Calculated properties

tetragonal AsSU (space group I4/mmm); r2SCAN+rVV10; volume 21 Å³/atom [observed: AsSU (P4/nmm): volume 20.41 Å³/atom (diffraction)]
monoclinic Cl₂EuI₄Sr₂ (space group C2/c); PBE; volume 49 Å³/atom
hexagonal NTi₉ (space group P6₃/mmc); r2SCAN; volume 16 Å³/atom
tetragonal LiOsSm (space group P4/nmm), no spin; r2SCAN; volume 21 Å³/atom
LuScCo4B4 (space group P4/mmm); r2SCAN; volume 11 Å³/atom
LaLu2Pt2 (space group P3m1); PBEsol; volume 24 Å³/atom
monoclinic sodium barium orthovanadate (NaBaVO₄) (space group P2₁/c); r2SCAN+U; volume 16 Å³/atom
tetragonal B₂Be₃Si (space group I-42d); r2SCAN; volume 9 Å³/atom
tetragonal IrNb (space group P4/mmm); r2SCAN; volume 16 Å³/atom [observed: volume 15.65 Å³/atom (diffraction)]
CdMn2Cl6 (space group Pnnm); r2SCAN+U; volume 23 Å³/atom
cubic MnO₆PoRa₂ (space group Fm-3m); r2SCAN+U; volume 15 Å³/atom
La3Cu2S2 (space group R-3m); r2SCAN; volume 24 Å³/atom
monoclinic Ca₇O₁₈Sb₂Zr₃ (space group P2₁/c); r2SCAN; volume 13 Å³/atom
LiNdPb6 (space group P4/mmm); r2SCAN; volume 29 Å³/atom
hexagonal Cr₃KSe₃ (space group P6₃/m); PBE; volume 21 Å³/atom
monoclinic MgMnNa₃O₅ (space group Cm); r2SCAN; volume 11 Å³/atom
monoclinic P₂Pt₅ (space group C2/c), no spin; PBE; volume 16 Å³/atom
tetragonal AsTeU (space group I4/mmm); r2SCAN+rVV10; volume 26 Å³/atom [observed: volume 24.79 Å³/atom (diffraction)]
rhombohedral Cs₃Mn₂O₈ (space group R-3m); r2SCAN; volume 20 Å³/atom
orthorhombic O₇Sr₃Zr₂ (space group Cmc2₁); r2SCAN; volume 15 Å³/atom
triclinic (H₃O)Br·H₂O (space group P-1); r2SCAN+rVV10; volume 11 Å³/atom
hexagonal Ga₂GePd₆ (space group P-62m); PBE; volume 15 Å³/atom
matlockite (lead fluorochloride) (space group P4/nmm); r2SCAN+rVV10; volume 20 Å³/atom [observed: volume 20.40 Å³/atom (diffraction)]
quadruple perovskite CaCu3Fe4O12 (space group Im-3); r2SCANh; volume 9 Å³/atom
tetragonal LuSiTi (space group P4/nmm); r2SCAN; volume 19 Å³/atom
trigonal AsBeGaTe (space group P3m1); r2SCAN+rVV10; volume 23 Å³/atom
monoclinic tin hypothiodiphosphate (Sn₂P₂S₆) (space group Cc); r2SCAN+rVV10; volume 25 Å³/atom [observed: Sn2P2S6 (P21/c): volume 22.66 Å³/atom (diffraction)]
orthorhombic AuNa₃S₂ (space group Ibam); r2SCAN; volume 23 Å³/atom [observed: AuNa3S2 (R-3c): volume 23.31 Å³/atom (diffraction)]
tetragonal Ag₄AlCa₄ (space group I4/mmm); PBEsol; volume 26 Å³/atom
monoclinic Zn₂(Se₂)₂·11H₂O (space group P2₁); r2SCAN+rVV10; volume 12 Å³/atom
LaAc3Fe4O12 (space group R32); r2SCAN+U; volume 13 Å³/atom
cubic AgLi₂Lu (space group Fm-3m); r2SCAN; volume 18 Å³/atom